r²SCAN+rVV10 run on rutile-type cobalt(II) fluoride finished: cohesive energy = 4.51 eV per atom [experiment: cohesive energy = 4.37 eV per atom (heats of formation)]
MS2 run on manganese tetraboride in P2_1/c finished: volume = 7.2 Å³ per atom [experiment: MnB4 (C2/m): volume = 7.33 Å³/atom (diffraction)]